Computed values

Q: What does r2SCAN give for AuNa<sub>5</sub>Sb<sub>2</sub> (P6<sub>3</sub>/mmc, #194)?
A: The volume is 29 Å³ per atom.

Task: estimate the r2SCAN+U result for NiK<sub>5</sub>Si<sub>2</sub>O<sub>8</sub> (Cc, #9).
Answer: volume 17 Å³ per atom

Task: estimate the r2SCAN result for Ca5Pb9MnSi9O33 (P-6).
Answer: volume 15 Å³ per atom
Experimentally, Ca5Pb9MnSi9O33 (P-6) has a volume of 14.93 Å³/atom (diffraction).

Task: estimate the r2SCAN result for breathing pyrochlore Cr<sub>4</sub>InCuS<sub>8</sub>.
Answer: volume 18 Å³ per atom

Q: What does r2SCAN+U give for WMnF<sub>5</sub> (I-4, #82)?
A: The volume is 15 Å³ per atom.

Task: estimate the r2SCAN+U result for delafossite AlCuO<sub>2</sub> (R-3m, #166).
Answer: volume 10 Å³ per atom
Measurements on it find a volume of 10.04 Å³/atom (diffraction).

Q: What does r2SCAN give for Fe3CoAs2 (P4mm)?
A: The volume is 14 Å³ per atom.

Q: What does r2SCAN+rVV10 give for TaAuLi<sub>2</sub>Te<sub>4</sub> (I222, #23)?
A: The volume is 29 Å³ per atom.